formula	space group	case	theory	atomic volume [A^3/atom]	experimental value
ZrTiGe2Si2	F222	-	GGA-PBE	16.4	-
tetragonal N2 O1 Sr4	I4/mmm	-	MACE-MPA-0 (machine-learned potential)	21.8	-
monoclinic C4 Mo1 Ti2 W1	C2/m	+1% biaxial strain in the (001) plane	PET-MAD-S 1.6 (machine-learned potential)	10.3	-
orthorhombic Ag3 Cu1 In8	C222	-3% biaxial strain in the (001) plane	r²SCAN	20.8	-
rhombohedral Ba1 F4 Sr1	R-3m	-	SevenNet-0+D3(BJ) (machine-learned potential)	18.5	-
tetragonal Hf1 O9 Sr3 Ti2	P4/mmm	at 12 GPa	GGA-PBE	12.2	-
trigonal Mg2 S1 Te2 Zn1	P3m1	-	GGA-PBE	29.2	-
orthorhombic tridymite (SiO2)	C2221	+0.75% uniaxial strain along [100]	PET-MAD-S 1.6 (machine-learned potential)	15.0	unstrained SiO2 (C2221): volume = 15.08 Å³/atom (diffraction)
Al2NP	P3m1	-	DFT-LDA	14.6	-
monoclinic Ge1 Si1 W1	Cm	-3% uniaxial strain along [010]	GGA-PBEsol	13.9	-
tetragonal In1 P1 Pt5	P4/mmm	+1.5% biaxial strain in the (001) plane	MACE-MPA-0 (machine-learned potential)	16.3	-
hexagonal Al1 As3 Mn2	P-6m2	-	MACE-MPA-0 (machine-learned potential)	17.3	-
tetragonal Hf1 Mn2 O9 Sr3	P4mm	-1.5% biaxial strain in the (001) plane	GGA-PBEsol	11.8	-
tetragonal As2 Co2 Sr1	I4/mmm	-	SevenNet-l3i5 (machine-learned potential)	18.4	-
Ta3VSe10	P-4	-	PET-MAD-S 1.6 (machine-learned potential)	26.9	-
hexagonal In2 S1 Se1	P-6m2	P-6m2 order with 33% unlike pairs	PET-OMat-S+D3(BJ) (machine-learned potential)	27.9	-
monoclinic Mo7 N8 W1	Cm	-1.5% biaxial strain in the (010) plane	SevenNet-0 (machine-learned potential)	10.2	-
Ga2NP	P-6m2	-	optB86b-vdW	17.2	-
orthorhombic Co2 Ru1 Si6	Immm	-	GGA-PBE	13.6	-
trigonal Hf1 S6 Zr2	P-3m1	-3% biaxial strain in the (0001) plane	GGA-PBEsol	18.6	-
cubic Ag1 Ba2 Sb1	Fm-3m	-	GGA-PBE	36.7	-
Pb7GeO8	Cm	+1% biaxial strain in the (001) plane	rev-vdW-DF2	18.8	-
CuAu-ordered InGaP2	P-4m2	-	r²SCAN	22.9	-
cubic Ge1 O4 Ti1	F-43m	-	rigid-ion Morse (force field)	22.0	-